When Rb2KAuO2 (space group Pnnm) is calculated with DFT-HSE06, the calculated minimum vertical gap between the valence and conduction bands is 3.25 eV, the calculated electronic band gap Eg with SOC included is 3.07 eV and the calculated spin-orbit-corrected direct band-gap energy is 3.15 eV. We ran DFT-HSE06 on CuNbO₃ (space group P1̄, No. 2) and found that its calculated minimum vertical gap between the valence and conduction bands is 2.53 eV and its calculated electronic band gap Eg with SOC included is 2.32 eV. As measured, CuNbO3 (C2/m) has a smallest direct gap of 2.09 eV (powder, diffuse reflectance) and a band gap of 2.0 eV (approximate value). When ScGaO₃ (space group C2/c, No. 15) is calculated with DFT-HSE06, the calculated minimum vertical gap between the valence and conduction bands is 5.42 eV and the calculated electronic band gap Eg with SOC included is 5.30 eV. When manganese tungsten oxide (MnWO₄) (space group I4̄m2, No. 119) is calculated with DFT-HSE06, the calculated minimum vertical gap between the valence and conduction bands is 0.40 eV.